DFT (LDA) predicts that CsTiO6I in P312 (-3% biaxial strain in the (0001) plane) has a calculated band gap of 2.17 eV. AM05 predicts that Hf2TiGeC4 in No. 156 (in the unit cell of Hf2TiSiC4) has a calculated band gap of 0.75 eV. DFT-PBEsol predicts that NbRuRhPt in Pmmm (on the lattice of MoRuRhPt) has a calculated band gap of 0.00 eV. LC-ωPBE predicts that Cd2HfSnO6 in R3 (-3% biaxial strain in the (0001) plane) has a calculated band gap of 9.29 eV. DFT-r2SCAN predicts that MgCu2GeTe4 in No. 121 (+1.5% (001) biaxial strain) has a calculated band gap of 0.32 eV. HISS predicts that Ba7CaCd2 in No. 1 has a calculated band gap of 0.00 eV. DFT-HSE06 gives HfZrVN3 in No. 156 (in the unit cell of HfZrTiN3) a calculated band gap of 0.00 eV. DFT-r2SCAN predicts that Ca3ZnO4 in No. 65 (-2.4% [001] uniaxial strain, lateral dimensions fixed) has a calculated band gap of 3.76 eV. HISS gives Ti3NbCN3 in P4mm a calculated band gap of 0.00 eV. In experiments on GaN (F-43m), the band gap is 3.27 eV (zinc-blende, approximate value). DSH gives zinc-blende gallium nitride in No. 216 a calculated band gap of 3.36 eV. rVV10 gives TiSnTe6 in No. 6 a calculated band gap of 0.00 eV. DFT-HSE06 predicts that IrNi in No. 221 has a calculated band gap of 0.00 eV. DFT (LDA) predicts that GeSn4C in No. 8 (under 3 GPa) has a calculated band gap of 0.00 eV. DFT-HSE06 predicts that CsKSe in No. 131 (in the unit cell of CsRbSe) has a calculated band gap of 2.32 eV. DD-r²SCANH predicts that RbLiHgSe2 in I-4m2 has a calculated band gap of 1.87 eV. As measured, NbOI2 (C2) has an optical gap of 1.74 eV (nanostructure, 100 nm, optical absorption). r²SCAN+D3(BJ) predicts that NbOI2 in C2 has a calculated band gap of 1.08 eV.